Calculated properties

w-GaN:In with In at 16.7% of cation sites, (0001) film at -1% biaxial strain, one quasi-random Ga40In8N48 cell
functional: DFT-r2SCAN
remark: not checked against measurements
lattice constant a: 3.212 Å
lattice constant c: 5.300 Å

TlAuSb (space group Pna21, #33), axes c < a < b
functional: DFT-r2SCAN
remark: without dispersion, so weakly bound layers or chains may lie too far apart
lattice constant a: 6.645 Å
lattice constant b: 14.638 Å
lattice constant c: 6.615 Å

wurtzite ZnO, (0001) film at 0% biaxial strain
functional: DFT (LDA)
remark: not checked against measurements
lattice constant a: 3.188 Å
lattice constant c: 5.153 Å

zincblende AlN with 8.33% Lu cation substitution, stress-free, one quasi-random Al44Lu4N48 cell
functional: DFT (LDA)
remark: not checked against measurements
lattice constant a: 4.400 Å

rock-salt NbC (space group Fm-3m)
functional: DFT-PBEsol
lattice constant a: 4.4497 Å
experimental value: a = 4.47 Å (face centered cubic)

Ruddlesden-Popper-type Sr5Ti4O13, (001) film at +0.5% biaxial strain, space group C2/c, the ideal Ruddlesden-Popper cell's axes a ≤ b
functional: DFT (LDA)
remark: not checked against measurements
lattice constant a: 3.867 Å
lattice constant b: 3.867 Å
lattice constant c: 35.369 Å
volume per formula unit: 264.46 Å³
mean bond angle at the anions that join octahedra: 174.0 degrees
largest deviation of a cell angle from 90°: 0.1 degrees

Hf0.5Zr0.5O2 (polar orthorhombic, No. 29) doped with Ga and Ta on 6.25% and 6.25% of the cation sites respectively, stress-free, one quasi-random Hf14Zr14Ga2Ta2O64 cell
functional: r²SCAN+rVV10
remark: not checked against measurements
lattice constant a: 5.253 Å
lattice constant b: 5.010 Å
lattice constant c: 5.045 Å

B19 IrMo
functional: RPBE
lattice constant a: 4.4719 Å
lattice constant b: 2.7861 Å
lattice constant c: 4.8646 Å
experimental value: a = 4.429, b = 2.752, c = 4.804 Å (polycrystal, X-ray powder diffraction, on the paper's own axes)